DFT-r2SCAN gives Ag2CdPbSSe3 in Amm2 a density of 5.972 g/cm³, a mean distance to the nearest neighbour of 2.569 Å, a lattice constant a of 8.682 Å, a lattice constant b of 8.602 Å, a lattice constant c of 11.98 Å and a mean distance from the Pb site to its 4 nearest neighbours of 2.712 Å. DFT-r2SCAN gives the Ti-Ni compound Ti2Ni5 in R-3m a formation energy of 0.09 eV/atom. DFT-r2SCAN predicts that tantalum iron germanide (Ta4Fe5Ge) in P4/mmm has a reflectance at 589 nm of 53.18 %, a refractive index at 589 nm of 3.793, an extinction coefficient at 589 nm of 3.071, a refractive index at 193 nm of 1.410 and an extinction coefficient at 193 nm of 2.775. DFT-PBEsol gives hafnium cobalt phosphide (HfCo2P2) in I4/mmm a magnetic moment of 0.18 μB/atom. DFT (LDA) predicts that rubidium zinc tin telluride (Rb2ZnSnTe4) in I-42m (under uniaxial strain of -1.5% in the [001] direction, other dimensions fixed) has a hole mass (harmonic mean over directions) of 0.672 m_e. MACE-MPA-0 (machine-learned potential) gives the Ta-Pd compound Ta4Pd in I4/m a bulk modulus of 218 GPa. DFT-r2SCAN predicts that the Mo-Co-Ti compound MoCo2Ti in I4/mmm (remark: doubtful: it includes the strain energy of another functional's geometry) has a formation energy of 0.03 eV/atom. SevenNet-0 (machine-learned potential) predicts that the Nb-V compound Nb3V in Cmcm (remark: without LO-TO splitting) has a highest zone-center phonon of 172 cm-1. PBEsol+D3(BJ) predicts that chalcopyrite magnesium silicon arsenide in I-42d has a median energy of the optical transitions of 3.974 eV. DFT-r2SCAN predicts that Mg3GaN3 in P63/mmc has a volume of 13.8 Å³/atom. DFT-PBEsol gives PbAu2GeO4 in I222 a formation energy of -0.77 eV/atom. sX-LDA gives CsMg3ZnBiAs2 in Pmm2 a theoretical band gap of 0.74 eV. DFT-PBEsol predicts that cesium rubidium palladium selenide (CsRbPdSe2) in Imm2 has a volume of 30.0 Å³/atom. TPSS predicts that niobium(IV) oxide in Pa-3 has a density of states within about 0.4 eV of the Fermi level of 0.819 states/eV per atom. DFT-HSE06 gives Ba2Sr4N3H3 in C2/m (+1% biaxial strain in the (010) plane) (remark: doubtful) a hole mass (harmonic mean over directions) of 1.772 m_e. SCAN0 predicts that lithium silver chromium oxide (LiAgCrO4) in I-4 has a theoretical band gap of 4.06 eV. PET-OMat-S (machine-learned potential) gives the Co-Au-Ag-Pb compound Co3Au2AgPb2 in Amm2 a formation energy of 0.33 eV/atom. DFT-r2SCAN predicts that Sc4NiPt2Co in R-3m has a volume of 16.6 Å³/atom. DFT-PBEsol gives Ca2C in Fm-3m a Poisson's ratio (Hill average) of 0.274, a longitudinal speed of sound in a polycrystal of 6.206 km/s, a transverse speed of sound in a polycrystal of 3.463 km/s and an elastic Debye temperature of 422.6 K. DD-RSH-CAM gives yttrium gallium oxide (Y3GaO6) in Cmc2_1 a theoretical band gap of 6.72 eV. In experiments on it, the band gap is 5.49 eV (powder, UV-visible absorption). DFT-HSE06 gives Gd2CN2O2 in P-3m1 (+1.5% biaxial strain in the (0001) plane, other dimensions held) an electron effective mass of 0.72 m_e. HSE06+BSE gives K6OSe2 in P-3m1 a binding energy of the lowest direct exciton of 0.686 eV and an energy of the lowest bright exciton of 2.020 eV. DFT-r2SCAN gives HfZr2SiO8 in Immm a volume of 11.4 Å³/atom. DFT-HSE06 predicts that scandium titanium bismuth antimonide (Sc2Ti2BiSb) in I4mm (remark: without LO-TO splitting) has a highest zone-center phonon of 265 cm-1.